Simulation summary

At the GW (G₀W₀@r2SCAN) level, ordered Al0.4Ga0.6As [#44] shows a calculated minimum vertical band gap of 2.038 eV. As measured, Al0.4Ga0.6As (alloy, F-43m) has a band gap of 1.92 eV (film, 296 K, band-edge photoluminescence peak energy, composition by AES).
According to MS-PBEl, PbSn4ZnSe6 [#10] has an electronic DOS in a window of about ±0.4 eV centered on the Fermi energy of 0.089 states/eV per atom.
According to r2SCAN meta-GGA, ordered Zn0.75Hg0.25Se [#25] has a formation energy of -0.68 eV atom⁻¹.
At the DFT (PBEsol) level, ordered Hf2Mo0.5W0.5Pb [#123] ((100) biaxial strain, ε = +1%) shows a calculated bandgap of 0.00 eV.
According to HSE06+D3, C6H3I3 [#19] (under 1.5 GPa pressure) has a mean atomic volume of 17.1 Å^3/atom. As measured, C6H3I3 (P212121) at ambient pressure has a volume of 18.62 Å³/atom (161 K, diffraction).
According to DFT (PBEsol), Y3Ru2Al [#123] (fixed Y3Ru2In cell) has an electronic DOS in a window of about ±0.2 eV centered on the Fermi energy of 0.559 states/eV per atom, a Hill-averaged shear modulus G_H of 39.35 GPa, a Young's modulus (Voigt–Reuss–Hill average) of 101.4 GPa, a c11 of 161.7 GPa, a c12 of 45.63 GPa and a c13 of 56.61 GPa.
At the rev-vdW-DF2 level, Mn2SnPb3 [Fmm2] shows an electronic DOS in a window of about ±0.2 eV centered on the Fermi energy of 0.726 states/eV per atom, a spin polarisation in the vicinity of the Fermi level of -13.63 % and a largest atomic spin magnetic moment of 2.863 μB.
At the EAM (force field) level, Fe2PtPd4Ni5 [Pm] (remark: without LO-TO splitting) shows a maximum zone-center phonon frequency (no LO-TO splitting) of 258 1/cm.